First-principles data

InGaCuO₄ (indium gallium copper oxide) in #160, -1.5% axial strain in the [112̄0] direction by GGA-PBE → net spin moment 0.14 μ_B/atom
CoNiB (cobalt nickel boride) in #69 by revTPSS → net spin moment 0.24 μ_B/atom
Y₃NiAlS₇ (yttrium nickel aluminum sulfide) in #173, ferromagnetic (0001) planes stacked antiferromagnetically by HSE → net spin moment 0.00 μ_B/atom
intermetallic Sr₂CoIn₃ in #194 by GGA-PBE → net spin moment 0.14 μ_B/atom
Ba₂FeTaO₆ (barium iron tantalum oxide) in #123, ferromagnetic configuration by HSEsol → net spin moment 0.50 μ_B/atom
NaCo5O3F5 in Cm, -3% uniaxial strain along [010] by GGA-PBE (remark: not the ground state) → net spin moment 1.05 μ_B/atom
Fe₃NiN (iron nickel nitride) in #221 by LDA → net spin moment 1.18 μ_B/atom [experiment: saturation moment per atom 1.44 μB]
Ni13Hg6Tl3 in P-3m1 by GGA-PBE → net spin moment 0.00 μ_B/atom
AlBiFe2O6 in R3, -3% uniaxial strain along [0001] by GGA-PBEsol → net spin moment 0.00 μ_B/atom
MnPtNi2 in Pmm2, +2% biaxial strain in the (001) plane, other dimensions held by GGA-PBEsol → net spin moment 1.30 μ_B/atom
O3-type NaCrS₂, (0001) biaxial strain, ε = -3% by GGA-PBEsol → net spin moment 0.75 μ_B/atom
Fe₃Si (iron silicide) in #223 by TPSS → net spin moment 1.64 μ_B/atom [experiment: Fe3Si (Fm-3m): net moment 1.2 μB/atom (roughly)]
Li₃Fe₃PdO₈ (lithium iron palladium oxide) in #166 by revTPSS → net spin moment 1.00 μ_B/atom
AuMn₂VO₄ (gold manganese vanadium oxide) in #47 by LDA (VWN) → net spin moment 1.32 μ_B/atom
ZrVO₄ (zirconium vanadium oxide) in #164 by LDA (VWN) → net spin moment 0.17 μ_B/atom
Cr₂S₃ (chromium sulfide) in #148, with the lattice vectors of Cr₂Se₃ by LDA → net spin moment 0.00 μ_B/atom
fct PtFe, external pressure of 3 GPa by LDA (VWN) → net spin moment 0.00 μ_B/atom [experiment: PtFe (P4/mmm) at ambient pressure: net moment 1.7 μB/atom]
Fe6PtPd in P4/mmm by GGA-PBEsol → net spin moment 2.07 μ_B/atom
FePtNi in P3m1, -1.5% biaxial strain in the (0001) plane, other dimensions held by WC → net spin moment 1.22 μ_B/atom
TiV₃O₈ (titanium vanadium oxide) in #10 by rSCAN → net spin moment 0.25 μ_B/atom
2H-BaMnO₃ in #194 by GGA-PBEsol (remark: not the ground state) → net spin moment 0.60 μ_B/atom
Li₄V₃Zn₃O₁₂ (lithium vanadium zinc oxide) in #22 by r²SCAN → net spin moment 0.04 μ_B/atom
TaV₃O₈ (tantalum vanadium oxide) in #65, biaxially strained by +1.6% in the (100) plane, cell otherwise fixed by GGA-PBE → net spin moment 0.33 μ_B/atom
Cd₂CrO₄ (cadmium chromium oxide) in #139 by GGA-PBEsol → net spin moment 0.27 μ_B/atom